Calculated properties

Crystal  Space group  System  Functional  Result
(001) monoclinic Tl2ZrS3 surface  P21/m  -  r2SCAN+rVV10  γ_surf 0.3 J/m^2
triclinic K2GeSe3  P-1  -  r2SCAN+rVV10  computed energy band gap 2.0 eV
(111) tetragonal Ti2ZnIn surface  P4/mmm  -  r2SCAN  electron work function 4.3 eV
(001) tetragonal PrCoB surface  P4/nmm  -  r2SCAN  ΔE_ads of undissociated NH3 at the r²SCAN level -0.59 eV
(011) orthorhombic CNSF5 surface  Pnma  -  r2SCAN+rVV10  γ_surf 0.1 J/m^2
(20-1) monoclinic ZnHf6N3 surface  P21/m  -  r2SCAN  γ_surf 1.7 J/m^2
tetragonal CuGaOS  P4/nmm  -  r2SCAN  bulk modulus B 115 GPa
rhombohedral Zr2CN  R-3m  Ta as a dilute alloying solute  r2SCAN  solution energy of Ta -0.93 eV; enthalpy of dissolution per Ta atom at saturation 0.50 eV; volume change per Ta solute atom -3.8 Å3
tetragonal HoFe2Si2  I4/mmm  -  r2SCAN  volume per atom 15 Å³ per atom
Ca6HfO8  Fm-3m  -  an estimate of Ce³⁺'s light (PBEsol ΔSCF and a learned potential's force constants, scaled to measurement)  estimated E_em (Ce³⁺, 5d→4f) 2.34 eV
TbCoO3  Pnma  -  r2SCAN+rVV10  modulus of rigidity (G) 107 GPa; tensile modulus 278 GPa
monoclinic NaTiO(AsO4)  P21/c  -  HSE06  computed energy band gap 4.8 eV
CuCdVO4  Cmcm  -  HSE06  computed lowest direct bandgap 2.44 eV; computed band gap with SOC 2.33 eV
rhombohedral Ti5Sn2N3  R-3m  -  r2SCAN  formation energy -1.3 eV/atom
(001) triclinic Bi8Ge7TcTe20 surface  P1  -  r2SCAN+rVV10  γ_surf 0.2 J/m^2
(100) tetragonal Fe8Ni surface  I4/mmm  -  r2SCAN  γ_surf 2.6 J/m^2
trigonal Ca2VO3  P-3m1  -  r2SCAN+U  ρ 4.03 g/cc; energy relative to competing phases 27 meV/atom
CaAcIn  P63/mmc  (10-10) surface  PBEsol  electron work function 3.1 eV
monoclinic Fe3Al8  C2/c  -  r2SCAN  ρ 4.27 g/cc; energy relative to competing phases 10 meV/atom; E_coh 4.11 eV/atom; total density of states (TDOS) at E_F 0.25 per eV per atom
monoclinic Pt3Au7  C2/m  -  r2SCAN  volume per atom 17 Å³ per atom
trigonal CaMg2Sb2  P-3m1  -  r2SCAN+rVV10  net spin moment 0.0 μB per atom
(131) orthorhombic BaPbBi4Nb4O18 surface  Amm2  -  r2SCAN  γ_surf 0.9 J/m^2
tetragonal tantalum monoboride  I41/amd  -  r2SCAN  formation energy -0.9 eV/atom
B27 hafnium monoboride  -  -  r2SCAN  E_ad of H using r²SCAN -1.20 eV; E_ad of Cl using r²SCAN -3.02 eV; r2SCAN adsorption energy of H relative to that of Cl 1.82 eV